{"formula": "C15 PrPt₂", "xc": "GGA-PBEsol", "atomic volume [Å3/atom]": 19.2, "experimental value": "volume 19.09 Å³/atom (diffraction)"}
{"formula": "Cu₂MgSiS₄", "sg": "Pmn2₁", "xc": "HSE06", "atomic volume [Å3/atom]": 19.0, "experimental value": "volume 18.83 Å³/atom (293 K, diffraction)"}